Calculated properties

formula & symmetry & system & theory & result & lab value \\
\hline
AgVCl4 & Imma & - & r2SCAN+rVV10 & net magnetic moment μ 0.00 μ_B/atom & - \\
rhombohedral SnGeTe$_2$ & R3m & - & r2SCAN+rVV10 & net magnetic moment μ 0.00 μ_B/atom & - \\
rhombohedral LuSc(BO$_3$)$_2$ & R-3 & - & DFT (PBE) & density 5.14 g/cm3; energy above the lowest-energy combination of other phases 0 meV per atom; cohesive energy of the solid 6.99 eV atom⁻¹ & - \\
hexagonal Lu$_2$Fe$_3$Si & P6$_3$/mmc & - & DFT (PBE) & net magnetic moment μ 0.00 μ_B/atom & - \\
tetragonal LiCoGaH$_5$ & P4/nmm & - & DFT (r2SCAN) & cell volume per atom 7.1 Å3/atom & - \\
Cs2AuI & R-3m & - & DFT (PBE) & cell volume per atom 56.0 Å3/atom & - \\
monoclinic CoFe$_2$Se$_4$ & P2/c & - & DFT (r2SCAN) & ΔH$_f$ -0.33 eV atom⁻¹ & - \\
orthorhombic HoIrB$_2$ & Pnma & - & DFT (PBE) & ΔH$_f$ -0.75 eV atom⁻¹ & - \\
hexagonal YNi$_2$Ge & P6$_3$/mmc & - & DFT (r2SCAN) & density 7.15 g/cm3; energy above the lowest-energy combination of other phases 54 meV per atom; cohesive energy of the solid 4.93 eV atom⁻¹; Fermi-level density of states 0.59 per eV per atom & - \\
triclinic RbCo(SO$_4$)$_2$ & P-1 & - & r2SCAN+U & cell volume per atom 14.0 Å3/atom & - \\
La2NiO4 & I4/mmm & - & DFT (r2SCAN) & largest site-resolved magnetic moment 1.50 μB; μ$_{0M}$ 0.00 T; ferromagnetic stabilization energy relative to the lowest competing magnetic order -208 meV per magnetic atom & La2NiO4 (phase not stated): ordered moment 1.68 μB (for Ni, neutron diffraction) \\
K3OsTa2O9 & P-3m1 & - & DFT (r2SCAN) & cell volume per atom 12.4 Å3/atom & - \\
hexagonal RbNa$_2$Cd$_3$As$_3$ & P6$_3$/mcm & - & DFT (r2SCAN) & cell volume per atom 27.8 Å3/atom & - \\
KAg2VS4 & I-42m & - & DFT (r2SCAN) & calculated E$_g$ 0.10 eV & - \\
monoclinic V$_3$F$_8$ & C2/m & - & r2SCANh & calculated minimum vertical gap between the valence and conduction bands 0.62 eV; density 3.61 g/cm3 & - \\
SrFeO4 & I41/amd & - & r2SCANh & ΔH$_f$ -1.72 eV atom⁻¹ & - \\
Co3Fe6Ga3O16 & Pm & - & r2SCAN+U & cell volume per atom 10.5 Å3/atom & - \\
hexagonal LiGaGe & P6$_3$mc & - & r2SCAN+rVV10 & cell volume per atom 16.9 Å3/atom & volume 17.07 Å³/atom (diffraction) \\
tetragonal Sc$_7$Pb$_3$ & I4/mmm & - & DFT (r2SCAN) & ΔH$_f$ -0.45 eV atom⁻¹ & - \\
MnCrO2(OH)2 & Cc & - & PBE+U & density 4.29 g/cm3 & - \\
tetragonal Ti$_3$O$_4$ & I4$_1$/a & - & r2SCAN+U & ΔH$_f$ -2.92 eV atom⁻¹ & - \\
monoclinic Sr$_2$ZrReO$_6$ & P2$_1$/c & - & DFT (r2SCAN) & cell volume per atom 13.2 Å3/atom & - \\
monoclinic GeBr$_2$Cl & C2/m & - & hybrid DFT (HSE06) & calculated E$_g$ 3.97 eV & - \\
NiCoO3 & R3 & transition: Curie & r2SCAN linear response, Monte Carlo & Curie temperature from linear-response exchange parameters 248 K & - \\